Compound	Space group	System	lab value	Functional	Remark	Result
TaNbMo	Imma	-	-	OFR2	doubtful: it includes the strain energy of another functional's geometry	formation energy from the elements 0.03 eV/atom
Ca₂Ge₃O₈	C2/m	-	-	SevenNet-0 (machine-learned potential)	-	Voigt–Reuss–Hill shear modulus 54.18 GPa; Young's modulus (Voigt–Reuss–Hill average) 142.8 GPa; ν (Hill average) 0.318; longitudinal wave velocity of the polycrystalline aggregate 6.725 km/s; speed of sound (shear waves, polycrystal) 3.471 km/s; Debye temperature (elastic) 503.9 K
TiPtGe	P-6m2	-	-	r2SCAN meta-GGA	-	lowest zone-center optical phonon frequency (negative if imaginary) 98.49 1/cm
GaAl2N3	I4/mmm	-0.8% biaxial strain in the (001) plane	GaAl2N3 (alloy, P63mc): band gap = 4.87 eV (film, optical transmittance and reflectance)	HSE06 hybrid DFT	-	calculated E_gap 4.00 eV
Sr₂TeI₂	P-3m1	-	-	HSE06+D3	without LO-TO splitting	highest phonon wavenumber at q = 0 (without LO–TO splitting) 151 1/cm
Cd₃ZnS₃Te	Pm	ε_biax = +1% in the (010) plane, all other strains zero	-	Stillinger-Weber (force field)	-	lowest zone-center optical phonon frequency (negative if imaginary) 78.54 1/cm
BaPdGe3	Fmm2	-	-	HSE06 hybrid DFT	-	mean density of states in a window of roughly ±0.4 eV centred on EF 0.296 states/eV per atom
Ti₃Ru₃Ir₂RhAl₃	Imm2	-	-	DFT (PBEsol)	-	average volume per atom 13.7 Å³/atom
strontium peroxide	Cmcm	[100] axis strained by -3%, remaining dimensions unchanged	-	HSE06 hybrid DFT	-	calculated Eg^dir 4.895 eV
Zn₂CdHgS₃Se	Pm	-1.2% isotropic strain within the (001) plane	-	evGW0@r²SCAN	-	calculated Eg^dir 1.637 eV
Y2Au2Ga	Cmmm	-	-	optPBE-vdW	-	average volume per atom 22.7 Å³/atom
Cu₃AsTe₄	I-42m	+2% [100] uniaxial strain	-	DFT (PBEsol)	-	mean density of states in a window of roughly ±0.2 eV centred on EF 0.385 states/eV per atom; total energy per atom referenced to zero strain 1.331 meV/atom; stress along the uniaxial loading direction (positive for tension) 0.814 GPa
cobalt monosilicide	Immm	+3.38% shear, axes [010] and [001]	-	MACE-MPA-0 (machine-learned potential)	-	lowest zone-center optical phonon frequency (negative if imaginary) 111.6 1/cm
Ba₂Se₂S	Cmc2₁	-	-	DFT (PBEsol)	-	conduction-band effective mass 0.48 m₀
MgCd₂S₃	P-3m1	+1.5% isotropic strain within the (0001) plane	-	r2SCAN meta-GGA	-	strain perpendicular to the (0001) plane -1.126 %
Lu3AgO6	P-1	-	-	WC	doubtful: it includes the strain energy of another functional's geometry	formation energy from the elements -2.81 eV/atom
Na₆TePo₂	Immm	-	-	r²SCAN+D3(BJ)-ATM	doubtful: it includes the strain energy of another functional's geometry	formation energy from the elements -1.02 eV/atom
BaPbWO6	P312	at 2 GPa	-	DFT (PBEsol)	-	lowest zone-center optical phonon frequency (negative if imaginary) 25.08 1/cm; average electronic part of the relative permittivity 5.114; directionally averaged long-wavelength refractive index 2.261
aluminum nitride	Fm-3m	-	AlN (F-43m): smallest direct gap = 5.93 eV (film, spectroscopic ellipsometry)	WC	-	calculated Eg^dir 5.553 eV
dimanganese boride	I4/mcm	-	volume = 9.29 Å³/atom (diffraction)	CHGNet 0.3.0 (machine-learned potential)	-	average volume per atom 8.8 Å³/atom
AgZn₂Ga	R3m	-	-	HSE06 hybrid DFT	-	average volume per atom 16.5 Å³/atom
ordered Sc₀.₂Al₀.₈N	I4/m	-	-	DFT (PBEsol)	-	conduction-band effective mass 0.46 m₀
Ca₄Au₂BiP	P2/m	-	-	r²SCAN+D3(BJ)-ATM	-	formation energy from the elements -0.99 eV/atom
NaLaYAg	P4mm	-	-	DFT (PBEsol)	doubtful	average Fermi velocity 2.539 10⁵ m/s
hafnium disulphide	C2/m	-	HfS2 (1T layered, P-3m1): band gap = 2.0 eV	HSE06 hybrid DFT	-	calculated E_gap 1.90 eV
Ag₂Al₂Se₂TeS	P1	2 GPa	-	r2SCAN meta-GGA	without LO-TO splitting	highest phonon wavenumber at q = 0 (without LO–TO splitting) 429 1/cm
CaLaFe₂C₂	Imma	-	-	BEEF-vdW	-	average volume per atom 16.6 Å³/atom
MgY₃O	Pm-3m	-	-	DFT-LDA	without LO-TO splitting	highest phonon wavenumber at q = 0 (without LO–TO splitting) 391 1/cm
CdBr3	C2	-	-	MS-PBEl	-	average volume per atom 45.7 Å³/atom
sphalerite zinc(II) selenide	-	+1.12% shear, axes [110] and [001]	-	vdW-DF-C09	-	total energy per atom referenced to zero strain 0.197 meV/atom; shearing stress 0.446 GPa
zirconium mononitride	P-62m	-	-	DFT (PBEsol)	without LO-TO splitting	highest phonon wavenumber at q = 0 (without LO–TO splitting) 676 1/cm
Hf₂TiSe₃Te₃	P3m1	-	-	r²SCAN+D3(BJ)	-	formation energy from the elements -1.21 eV/atom